Calculated properties

Ga2AgMo in P4/mmm
functional: PET-OMAD-S (machine-learned potential)
C44: 85.12 GPa
Voigt-Reuss-Hill Poisson ratio ν_VRH: 0.318
longitudinal sound velocity v_l (polycrystalline): 4.904 km s⁻¹
aggregate shear-wave velocity V_S: 2.534 km s⁻¹
Debye temperature Θ_D from the average sound velocity: 341.8 K

Zn3Si in P63/mmc
functional: PBEsol
remark: without LO-TO splitting
ω_max(Γ): 248 cm-1

AlGaCu in I4mm
functional: TPSS
heat of formation: -0.06 eV/atom

CdPbSSe in P3m1, lattice parameters set to PbHgSSe values
functional: HSE06
calculated lowest direct bandgap: 2.123 eV

TaZr3C2N2 in R-3m
functional: HSE06
C33: 501.1 GPa
C44: 211.9 GPa
Voigt-Reuss-Hill Poisson ratio ν_VRH: 0.223
longitudinal sound velocity v_l (polycrystalline): 7.781 km s⁻¹
aggregate shear-wave velocity V_S: 4.646 km s⁻¹
Debye temperature Θ_D from the average sound velocity: 671.0 K

HfSc2SrO6 in P-3m1
functional: PBEsol
heat of formation: -3.33 eV/atom

CoCa2O3 in P-3m1
functional: PBEsol
heat of formation: -2.17 eV/atom

CsCl-type MgAu
functional: MACE-MPA-0 (machine-learned potential)
V/N: 18.0 Å^3/atom
experiment: volume 17.31 Å³/atom (diffraction)